Crystal & Space group & Case & Functional & E_f [eV atom⁻¹] & measured \\
\hline
BC2N & R3m & - & PBE & -0.34 & - \\
Na7Gd3O10 & P-3m1 & - & r2SCAN & -2.22 & - \\
intermetallic BaPt2Ag3 & P6/mmm & - & r2SCAN & -0.32 & - \\
TlAgTe2 (thallium silver telluride) & I-4m2 & - & PBE & -0.10 & formation enthalpy = -71.51 kJ/mol (298 K, EMF) \\
HfNiAs & Pnma & - & r2SCAN & -0.84 & - \\
Li4Fe2O9 & P1 & - & PBE & -1.30 & - \\
tetragonal TlInSe2 & I4/mcm & - & HSEsol & -0.61 & - \\
ordered K0.5Li0.5AlS2 & I-4 & - & r2SCAN & -1.41 & - \\
NaZrS2 & R-3m & - & rev-vdW-DF2 & -1.61 & - \\
BaPa2O6 & P-3m1 & - & r2SCANh & -3.84 & - \\
Sr2CrWO6 (strontium chromium tungsten oxide) & I4/mmm & - & r2SCAN & -2.81 & - \\
Mn4RbAsS3 & Amm2 & - & r2SCAN+rVV10 & -0.97 & - \\
CaPbBr4 (calcium lead bromide) & C2/m & - & r2SCAN+rVV10 & -1.66 & - \\
KNi2S2 (potassium nickel sulfide) & I4/mmm & - & r2SCAN+rVV10 & -0.75 & - \\
TiRuOsGe (titanium ruthenium osmium germanide) & F-43m & - & r2SCAN & -0.60 & - \\
CrO2Cl2 & P2_1 & - & r2SCAN+rVV10 & -1.34 & - \\
KPd2Br5 (potassium palladium bromide) & Fdd2 & - & r2SCAN+rVV10 & -0.76 & - \\
1T-niobium disulphide & P-3m1 & - & r2SCAN & -1.17 & NbS2 (phase not stated): formation enthalpy = -356 kJ/mol (298.15 K) \\
Rb2PdC2 (rubidium palladium carbide) & P-3m1 & - & PBE & 0.03 & - \\
intermetallic EuPdAg4 & R3m & - & r2SCAN & -0.27 & - \\
NaBaGaH6 (sodium barium gallium hydride) & P3m1 & no spin & r2SCAN & -0.27 & - \\
P8O17 & P1 & - & r2SCAN+D4 & -1.98 & - \\
intermetallic Mg2Co3Zn & P6_3/mmc & - & r2SCAN & -0.04 & - \\
KAgHgSe2 (potassium silver mercury selenide) & Cmc2_1 & - & r2SCAN+rVV10 & -0.60 & - \\